{"compound": "Pt2Pd2GeSi3", "space_group": "Pm", "system": "-3% biaxial strain in the (001) plane", "method": "DFT (LDA)", "calculated Eg [eV]": 0.00}
{"compound": "titanium monosilicide", "space_group": "Cmmm, orthorhombic", "method": "DFT (PBE)", "remark": "without LO-TO splitting", "highest optical phonon frequency at Γ [1/cm]": 351}
{"compound": "zinc-blende gallium bismuthide", "system": "-1.6% axial strain in the [001] direction", "method": "DFT (r2SCAN)", "theoretical density [g cm⁻³]": 7.254, "mean nearest-neighbour (NN) spacing [Å]": 2.747, "distance from bismuth to the closest atom in its first coordination shell [Å]": 2.747, "longest center-to-vertex distance in the Bi coordination polyhedron [Å]": 2.747, "⟨ε⊥⟩ [%]": 0.548}
{"compound": "lithia", "space_group": "Fm-3m, cubic", "system": "(001) plane strained biaxially by +3.6%", "method": "DFT (PBE)", "cell volume per atom [Å3/atom]": 8.8, "experiment": "unstrained Li2O (Fm-3m): volume = 8.22 Å³/atom (diffraction)"}
{"compound": "GeSnN2", "space_group": "R-3m", "method": "DFT (PBE)", "C44 [GPa]": 54.05, "ν_VRH": 0.292, "longitudinal sound velocity vl (polycrystalline) [km s⁻¹]": 5.794, "isotropic aggregate VS [km s⁻¹]": 3.140, "Debye temperature ΘD from the average sound velocity [K]": 440.6}
{"compound": "boron antimonide", "system": "2D slab, ε_biax = +2.4% in plane", "method": "DFT (PBE)", "strain energy Es [meV atom⁻¹]": 25.18, "mean normal membrane stress (tension positive) [N/m]": 2.638}
{"compound": "As2AlB3N6", "space_group": "P3m1", "system": "at 2 GPa", "method": "DFT (PBE)", "DOS near EF (about ±0.4 eV) [states/eV per atom]": 0.175}
{"compound": "Si₂C₃", "space_group": "I-4m2, tetragonal", "system": "+2.4% uniaxial deformation along [001], cell otherwise fixed", "method": "hybrid DFT (HSE06)", "calculated Eg [eV]": 1.96}